Calculated properties

[DFT-PBEsol] MgCd3Zn4O8 in Pm, monoclinic, +1.5% strain applied along the [001] axis (remark: doubtful: the gap is so narrow that the bands may be inverted): hole eff. mass (directional harmonic avg.) = 0.265 m0
[DFT-PBEsol] ZrSnS2Se2 in P-3m1, trigonal, in the ZrTiS2Se2 lattice: density of electronic states g(E) within roughly 0.2 eV on either side of the Fermi level = 0.131 states/eV per atom
[PBE+D3(BJ)] Hf2S2SeTe in P3m1, trigonal: theoretical density = 7.345 g/cm³, mean distance to the closest neighbouring atom = 2.653 Å, lattice parameter a = 3.580 Å, unit cell dimension c = 12.78 Å, mean Hf-site bond distance (CN = 6) = 2.677 Å
[PBE+D3(BJ)] CuInSSe in P3m1, trigonal: density of electronic states g(E) within roughly 0.2 eV on either side of the Fermi level = 0.177 states/eV per atom, average band velocity magnitude at E_F = 2.665 10⁵ m/s
[DFT-PBE] B20 MnSi, (001)-plane biaxial strain: -1.6%: density of electronic states g(E) within roughly 0.2 eV on either side of the Fermi level = 0.630 states/eV per atom, spin polarisation near the Fermi level = -43.02 %, maximum site-projected spin moment = 0.981 Bohr magnetons [experiment: unstrained MnSi (B20, P213): ordered moment 0.4 μB (for Mn, approximate, helical ordered state)]
[DFT-PBEsol] IrPtSi2 in Pmn21, orthorhombic, +1.5% shear, axes [010] and [100]: density of electronic states g(E) within roughly 0.2 eV on either side of the Fermi level = 0.130 states/eV per atom, energy relative to the unstrained structure = 0.886 meV atom⁻¹, shear stress component = 1.308 GPa
[DFT (LDA)] rocksalt NaF in Fm-3m, cubic: V/N = 11.4 Å3/atom [experiment: volume 12.44 Å³/atom (303 K, diffraction)]
[DFT-PBEsol] ordered Hf0.5Zr0.5O2 in Pban, orthorhombic: V/N = 10.9 Å3/atom